With LDA, we obtain for Pb3P4 in P-43m a density of electronic states g(E) within roughly 0.2 eV on either side of the Fermi level of 0.747 states/eV per atom. With HSE, we obtain for the aluminum niobium oxide Al3NbO7 in Cmcm (remark: without LO-TO splitting) a maximum zone-center phonon frequency (no LO-TO splitting) of 1122 1/cm. With HSEsol, we obtain for VCr in C2/c a theoretical band gap Eg of 0.0 eV. Calculations on B1 gallium monoarsenide with r²SCAN yield a volume per atom of 19 Å^3/atom. In the lab, GaAs (F-43m) shows a volume of 22.59 Å³/atom (diffraction). Calculations on Sr6Bi3IBr2 in C2/m with SevenNet-l3i5 (machine-learned potential) yield a lowest optical-branch frequency at the BZ center (negative for an imaginary mode) of 37.51 1/cm. Calculations on the Co-Ga-Al compound Co3GaAl2 in P4/mmm with WC yield a density of electronic states g(E) within roughly 0.2 eV on either side of the Fermi level of 0.559 states/eV per atom. With r²SCAN, we obtain for the Mg-Ni-In compound MgNi2In in P6_3/mmc an energy per atom referenced to the Fm-3m structure of 30.99 meV atom⁻¹. Calculations on the Sc-Ru-Ir compound Sc3Ru2Ir in P4/mmm (in the Sc3Ru2Ni lattice) with r²SCAN yield a density of electronic states g(E) within roughly 0.2 eV on either side of the Fermi level of 0.503 states/eV per atom, a Drude plasma energy ħω_p along the c axis of 6.683 eV, a ρ × λ (directional average) of 8.908 10⁻¹⁶ Ω m², a resistivity–mean free path product in the basal plane of 8.901 10⁻¹⁶ Ω m² and a bulk resistivity × MFP, c direction of 8.924 10⁻¹⁶ Ω m².